Crystal; Space group; System; Method; Mean atomic volume [A^3/atom]; lab value
AuBiF4; I41/amd, no. 141; -; DFT-HSE06; 15.8; -
RbMgH2F; P4/mmm, no. 123; -; DFT-PBEsol; 13.4; -
A15 Nb3Rh; -; -; vdW-DF-cx; 16.8; volume = 16.73 Å³/atom (diffraction)
Al2Se2Te; I41md, no. 109; at 4 gigapascals; DFT-r2SCAN; 25.7; -
SrHfCoAs2; I-4m2, no. 119; -; PET-OMat-S (machine-learned potential); 21.7; -
Co2NiCu3Sn6; R-3; at 12 GPa; DFT-PBEsol; 15.9; -
LaCaSi4; P6/mmm, no. 191; -; DFT (LDA); 19.8; -
BaCu4As2; Cmmm; at 5 GPa; PET-OMAD-S (machine-learned potential); 16.8; BaCu4As2 (R-3m) at ambient pressure: volume = 18.09 Å³/atom (diffraction)